DFT results

With OFR2, we obtain for Sb3AsS3 (space group R-3m, No. 166) a density of states within about 0.4 eV of the Fermi level of 0.098 states/eV per atom. With r²SCAN, we obtain for NiFe (space group R-3m, No. 166) a density of states within about 0.2 eV of the Fermi level of 0.926 states/eV per atom, a mean Fermi velocity of 3.627 10⁵ m/s, a spin polarisation near the Fermi level of -70.64 %, a largest spin moment on one atom of 2.889 μB and an energy relative to the P42/mmc structure of 88.34 meV/atom. In the lab, Fe0.5Ni0.5 (alloy, Fm-3m) shows an ordered moment of 2.6 μB (for Fe, neutron diffraction and magnetometry). Calculations on Ba2GaSe (space group Cmcm) (+4.5% shear strain between [100] and [001]) with PET-MAD-S 1.6 (machine-learned potential) yield an energy relative to the unstrained cell of 6.719 meV/atom and a shear stress of 1.288 GPa. Calculations on CO2 (space group Pbcn, No. 60) (under 1.5 GPa pressure) with vdW-DF2 (remark: doubtful) yield a hole mass (harmonic mean over directions) of 2.628 m_e. With PBEsol+DMFT, we obtain for SrCuTeO6 (space group P-31c, No. 163) (+1.6% (0001) biaxial strain) a calculated band gap of 0.00 eV. Calculations on NaSrRhF6 (space group P312, No. 149) (+0.8% (0001) biaxial strain) with r²SCAN yield a volume of 15.1 Å³ per atom. Calculations on HgInTeI (space group P3m1) (-0.8% biaxial strain in the (0001) plane) with MGGAC yield a hole mass (harmonic mean over directions) of 0.437 m_e. Calculations on TiFe2Al (space group P4/mmm, No. 123) (-1.5% (100) biaxial strain) with vdW-DF2 (remark: without LO-TO splitting) yield a top optical phonon of 361 cm⁻¹. Calculations on Ba3Mg6Pt3Ag2Au (space group Fmm2, No. 42) (-3% (010) biaxial strain) with HSE12s (remark: doubtful: the average over energy may be far from the value at the Fermi level itself, and can even change the other way) yield a density of states within about 0.4 eV of the Fermi level of 0.385 states/eV per atom. With r²SCAN, we obtain for SrAgFeF6 (space group P-31c) a largest spin moment on one atom of 4.290 μB. Calculations on RhPb2 (space group Fm-3m) with r²SCAN yield a density of states within about 0.2 eV of the Fermi level of 0.487 states/eV per atom, a mean Fermi velocity of 7.678 10⁵ m/s, a shear modulus (Hill average) of 23.89 GPa, a Young's modulus (Hill average) of 65.53 GPa, an elastic constant C11 of 130.5 GPa and an elastic constant C12 of 62.46 GPa. Calculations on CH4N2Se (space group P-42_1m, No. 113) with HSE12s yield a calculated band gap of 4.53 eV. Calculations on MgO (space group Pm-3m) (at 8 GPa) with optB88-vdW yield a mean electron mass of 0.27 electron masses. With SOGGA11, we obtain for paramontroseite VO2 a calculated band gap of 0.00 eV. In experiments on VO2 (monoclinic M1, P21/c), the band gap is 0.6 eV. With r²SCAN, we obtain for Na3Mn2AsO6 (space group C2/m, No. 12) (lattice parameters set to Na3Mn2SbO6 values) a net moment of 0.00 μB per atom. Calculations on Fe2Co3Ge (space group C2/m, No. 12) with HSE (remark: doubtful) yield an energy of formation of -0.26 eV per atom.